Computed values

crystal, symmetry, case, method, result, measured
sigma-phase AlTa2, -, -0.5% uniaxial strain along [100], r2SCAN, electronic density of states near the Fermi level (within about 0.4 eV) 0.573 states/eV per atom; E(ε) − E(0) 0.395 meV per atom; uniaxial stress σ (positive in tension) -1.467 GPa, -
Co4CuMnSn2, P4/mmm, +1.5% biaxial strain in the (001) plane, WC, electronic density of states near the Fermi level (within about 0.4 eV) 0.893 states/eV per atom; spin polarisation of the electronic states near the Fermi level -13.81 %; highest spin magnetic moment among all atomic sites 3.025 μ_B, -
AgMgSe4Zn2, Fmm2, -, PBEsol, electronic density of states near the Fermi level (within about 0.4 eV) 0.487 states/eV per atom, -
Co6Hf7, R-3m, -, HSE06, electronic density of states near the Fermi level (within about 0.4 eV) 0.595 states/eV per atom, -
IrSe2, Pa-3, -, TM, electronic density of states near the Fermi level (within about 0.4 eV) 0.726 states/eV per atom, -
Ag12Bi3Sn, P4/mmm, -, BLYP, electronic density of states near the Fermi level (within about 0.4 eV) 0.320 states/eV per atom, -
InGa2NAs2, P3m1, -, r2SCAN, electronic density of states near the Fermi level (within about 0.4 eV) 0.116 states/eV per atom, -
RuCoNi2Si8, R-3m, -, HISS, electronic density of states near the Fermi level (within about 0.4 eV) 0.197 states/eV per atom, -
Sc4CSeS2, Fmmm, -, LDA, electronic density of states near the Fermi level (within about 0.4 eV) 0.378 states/eV per atom, -
Pt2Se8SnV, P2/m, -, rVV10, electronic density of states near the Fermi level (within about 0.4 eV) 0.389 states/eV per atom; spin polarisation of the electronic states near the Fermi level 45.05 %; arithmetic mean of the Voigt and Reuss shear moduli 21.57 GPa; aggregate Young's modulus Y (VRH) 55.90 GPa; highest spin magnetic moment among all atomic sites 1.438 μ_B; isotropic Poisson ratio (VRH) 0.296, -
Al2C2TaZr3, P-3m1, -, rMGGAC, electronic density of states near the Fermi level (within about 0.4 eV) 0.328 states/eV per atom, -
Al2Ni9Si, P4/mmm, at 1.5 GPa, PBEsol, electronic density of states near the Fermi level (within about 0.4 eV) 0.968 states/eV per atom, -
Au3CuNi8, P-6m2, at 1.5 GPa, PBEsol, electronic density of states near the Fermi level (within about 0.4 eV) 1.720 states/eV per atom; highest spin magnetic moment among all atomic sites 0.426 μ_B, -
CaMn2P2, I4/mmm, spins alternating (110) planes, r2SCAN, electronic density of states near the Fermi level (within about 0.4 eV) 0.455 states/eV per atom; highest spin magnetic moment among all atomic sites 2.663 μ_B, "CaMn2P2 (P-3m1): ordered moment 4.2 μB (single crystal, for Mn, 6 K, single-crystal neutron diffraction)"
Au2Ba, Cmmm, -, r2SCAN+SOC, electronic density of states near the Fermi level (within about 0.4 eV) 0.395 states/eV per atom, -
BaGe2PdRh, C2, -, v2-sregTM, electronic density of states near the Fermi level (within about 0.4 eV) 0.584 states/eV per atom, -